Calculated properties

PBEsol+SOC run on 2H-Ge finished: atomic volume = 23.1 Å³/atom; vs experiment: Ge (Fd-3m): volume = 22.64 Å³/atom (298 K, diffraction)
DFT (PBEsol) run on Mn2PtPd5 (P4/mmm), +1.6% biaxial strain in the (110) plane, other dimensions held finished: net magnetic moment μ = 1.09 μ_B/atom
PBE+D3(BJ) run on trigonal InAlAsSb (P3m1) finished: ΔEf = -0.15 eV atom⁻¹
r2SCAN meta-GGA run on Ruddlesden-Popper Sr2ZrO4 (I4/mmm) (remark: doubtful) finished: me* = 0.54 m0
RPBE run on tetragonal NbMoCr2N2 (P4mm) (remark: doubtful: the average over energy may be far from the value at the Fermi level itself, and can even change the other way) finished: electronic density of states near the Fermi level (within about 0.2 eV) = 0.424 states/eV per atom
DFT (PBEsol) run on tetragonal Cs3CoBr5 (I4/mcm), no spin finished: E − E(FM start) = 1555 meV per Co atom
HSE06@PBE run on tetragonal MgB2H8 (P4_2nm), +1% biaxial strain in the (100) plane, other dimensions held finished: calculated lowest direct band-gap energy E_dir = 6.675 eV
SevenNet-0 (machine-learned potential) run on trigonal CrVBi2 (P-3m1) (remark: doubtful: it relaxed to a cell whose proportions differ from the given one's by over 8%) finished: atomic volume = 23.1 Å³/atom
HSE06 hybrid DFT run on KFeHf2O6 (Amm2) (remark: not the ground state) finished: highest spin magnetic moment among all atomic sites = 3.807 Bohr magnetons
PW91 run on rhombohedral B7P3Sb4 (R3m) finished: me* = 0.38 m0
MACE-MPA-0 (machine-learned potential) run on tetragonal NiSn3P4 (I-42m), at 4 GPa finished: atomic volume = 21.9 Å³/atom
DFT (PBE) run on LiZn3 (I4/mmm), on the lattice of LiCu3 finished: mean nearest-neighbour (NN) spacing = 2.580 Å, average Zn-site bond length (12 nearest neighbors) = 2.586 Å
SevenNet-0 (machine-learned potential) run on wurtzite GaSb (P63mc), -1% uniaxial strain along [11-20] finished: softest optical mode frequency at q = 0 (negative if unstable) = 46.48 cm^-1
DFT (PBEsol) run on trigonal MgCdSe2 (P3m1) finished: softest optical mode frequency at q = 0 (negative if unstable) = 42.11 cm^-1
r2SCAN meta-GGA run on HfMo2N3 (C2/m), +1.6% uniaxial strain along [010], other dimensions held finished: electronic density of states near the Fermi level (within about 0.4 eV) = 0.346 states/eV per atom, E_strained − E_unstrained = 4.166 meV per atom, σ (uniaxial, tension positive) = 7.744 GPa
DFT (PBEsol) run on orthorhombic RuCoAl (Cmcm), +3% biaxial strain in the (001) plane, other dimensions held finished: calculated energy gap = 0.00 eV